First-principles data

At the PBEsol level, SrAgAs in P4/nmm shows an average volume per atom of 23.6 Å³/atom. In experiments on SrAgAs (P63/mmc), the volume is 24.55 Å³/atom (diffraction). According to r²SCAN, K4IClBr2 in I-4 has a formation energy from the elements of -1.91 eV per atom. At the vdW-DF3-opt2 level, Ir3Ru2NiSc6 in C2/m shows a N(E) within ~0.4 eV of EF of 0.361 states/eV per atom. At the LDA level, ordered Pt3In0.5Al0.5 in P4/mmm (remark: doubtful: it includes the strain energy of another functional's geometry) shows a formation energy from the elements of -0.53 eV per atom. According to PBEsol+SOC, CuCaTeF in P4/nmm (+0.75% isotropic strain within the (001) plane) has a computed bandgap energy of 1.56 eV. At the PBEsol level, Li3Zn in I4/mmm shows a resistivity ρ at 300 K of 13.0 micro-ohm cm. At the r²SCAN+rVV10 level, LuScTi4Co6 in I4/mmm shows a net magnetic moment μ of 0.35 μB per atom. According to Stillinger-Weber (force field), Cd5ZnSeS3Te2 in Cm (-1% biaxial strain in the (010) plane) has an average volume per atom of 26.9 Å³/atom.